First-principles data

Mg3ZrIr4 (space group P4/mmm) by DFT-r2SCAN → density 12.52 g/cm³, mean distance to the nearest neighbour 2.710 Å, lattice constant a 4.438 Å, lattice constant c 6.284 Å, mean distance from the Zr site to its 8 nearest neighbours 2.738 Å
tetragonal Sc$_{2}$Ir (space group I4/mmm) by r²SCAN+D3(BJ)+SOC → formation energy -0.7 eV/atom
hexagonal HfTi$_{2}$ (space group P$\bar{6}$m2) by DFT-HSE06 → volume 19 Å³/atom
orthorhombic Li$_{5}$AgCu$_{4}$ (space group Cmmm), uniaxial strain ε = -2.25% along [100] by MACE-MPA-0 (machine-learned potential) → lowest optical phonon at the zone centre (negative if imaginary) 58.72 cm⁻¹
monoclinic Cs$_{3}$In$_{2}$I$_{5}$ (space group C2/m) by DFT-PBEsol → formation energy -1.2 eV/atom
orthorhombic K$_{2}$Ag$_{2}$ZrS$_{4}$ (space group C222) by SCAN+rVV10 → volume 26 Å³/atom
monoclinic Na$_{2}$ZnHfSeS$_{3}$ (space group Cm) by PET-OMAD-S (machine-learned potential) → formation energy -1.1 eV/atom
chalcopyrite AgAlS$_{2}$ (space group I$\bar{4}$2d), (001) biaxial strain, ε = +1.2% by PBEsol+D3(BJ) → volume 20 Å³/atom [measured: unstrained AgAlS2 (I-42d): volume 20.80 Å³/atom (diffraction)]
AgCu2SbTe4 (space group I-42m) by r²SCAN+SOC → density of states within about 0.2 eV of the Fermi level 0.173 states/eV per atom
orthorhombic ordered Hf$_{0.5}$Ti$_{0.5}$Nb$_{4}$ (space group Cmmm) by DFT-r2SCAN → volume 18 Å³/atom
monoclinic GaAlS$_{3}$ (space group Cc) by B1WC → computed band gap 3.3 eV
WMoPt4 (space group P4/mmm), +2.4% uniaxial strain along [001], other dimensions held by EAM (force field) (remark: without LO-TO splitting) → highest zone-center phonon 171 cm-1
hexagonal YOs (space group P6$_{3}$/mmc) by DFT-r2SCAN → lowest optical phonon at the zone centre (negative if imaginary) 85.99 cm⁻¹
scheelite-type LuVO$_{4}$, (110) biaxial strain, ε = +2.4% by DFT-r2SCAN → volume 12 Å³/atom [measured: unstrained LuVO4 (I41/amd): volume 12.80 Å³/atom (298 K, diffraction)]
trigonal Sn$_{2}$P$_{2}$Te$_{5}$ (space group P$\bar{3}$m1) by B3LYP (remark: doubtful) → computed band gap 0.5 eV
orthorhombic YNiB$_{2}$ (space group Amm2) by DFT-r2SCAN (remark: without LO-TO splitting) → highest zone-center phonon 1022 cm-1
hexagonal CaZnSi (space group P6$_{3}$/mmc) by HISS → computed band gap 0.0 eV
hexagonal BaAgP (space group P$\bar{6}$m2), uniaxial strain ε = -1.5% along [0001] by DFT-PBEsol (remark: doubtful: the gap is so narrow that the bands may be crossed or inverted) → computed smallest direct gap 0.754 eV
tetragonal CaMg$_{2}$Cu$_{3}$ (space group P4/mmm) by rMS-RPBEl → density of states within about 0.2 eV of the Fermi level 0.411 states/eV per atom
MnGa (space group Cmcm) by r²SCAN+rVV10 → density of states within about 0.2 eV of the Fermi level 0.532 states/eV per atom, mean Fermi velocity 5.200 10⁵ m/s, spin polarisation near the Fermi level -45.96 %, largest spin moment on one atom 3.514 μB
K3H2F (space group P-3m1) by DFT-PBEsol → mean electronic relative permittivity 2.543, long-wavelength refractive index (mean over directions) 1.595, birefringence (extraordinary less ordinary index) -0.017
rhombohedral RbSbTe$_{2}$ (space group R$\bar{3}$m) by DFT-PBEsol (remark: without LO-TO splitting) → highest zone-center phonon 154 cm-1
monoclinic Al$_{5}$N$_{2}$AsSb$_{2}$ (space group Cm) by DFT-PBEsol → elastic Debye temperature 380.2 K
Ba4Au (space group Pm-3m) by DFT-PBEsol (remark: doubtful) → resistivity at 300 K 45 μΩ cm